r2SCAN run on MnNi2Rh in I-4m2, tetragonal finished: heat of formation = -0.15 eV atom⁻¹
r2SCAN run on GdTaO4 in Cmc21, orthorhombic finished: heat of formation = -3.44 eV atom⁻¹
r2SCAN run on Sr2Ta2O7 in Fd-3m finished: heat of formation = -3.27 eV atom⁻¹
r2SCAN run on Nb6Mn5Ru in Immm, orthorhombic finished: heat of formation = -0.03 eV atom⁻¹
r2SCAN run on HfZr2Ir2In3 in Amm2, orthorhombic finished: heat of formation = -0.72 eV atom⁻¹
r2SCAN run on Fe4SnAs12 in Im-3, cubic finished: heat of formation = -0.05 eV atom⁻¹
r2SCAN run on TiFe3 in Cmcm, orthorhombic finished: heat of formation = -0.11 eV atom⁻¹
r2SCAN+rVV10 run on AcBiOSe2 in P4/nmm, tetragonal finished: heat of formation = -1.93 eV atom⁻¹
r2SCAN+rVV10 run on C4H5FO2 in P21/c, monoclinic finished: heat of formation = -0.62 eV atom⁻¹
r2SCAN run on CaAl4O7 in Pmn21, orthorhombic finished: heat of formation = -3.21 eV atom⁻¹; vs measured: CaAl4O7 (C2/c): formation enthalpy = -4026 kJ/mol (298 K, Barin's thermochemical tables)
r2SCAN run on Nb3Pt4Ga2 in C2/m, monoclinic finished: heat of formation = -0.75 eV atom⁻¹
r2SCAN+rVV10 run on K4GaBr7 in C2, monoclinic finished: heat of formation = -1.59 eV atom⁻¹
r2SCAN run on ordered EuGe0.75Si0.25 in Pmm2, orthorhombic finished: heat of formation = -0.77 eV atom⁻¹
r2SCAN+rVV10 run on C17H12O5 in P21, monoclinic finished: heat of formation = -0.20 eV atom⁻¹
r2SCAN+rVV10 run on K2CeSnTe4 in P2/m, monoclinic finished: heat of formation = -1.13 eV atom⁻¹
r2SCAN run on Ba7PtAg4 in Cm finished: heat of formation = -0.30 eV atom⁻¹